rhombohedral KNbO3, under biaxial strain of -0.75% in the (0001) plane by PET-MAD-S 1.6+D3(BJ) (machine-learned potential) -> volume per atom 12.8 Å3/atom; vs measured: unstrained KNbO3 (P4mm): volume = 12.98 Å³/atom (diffraction)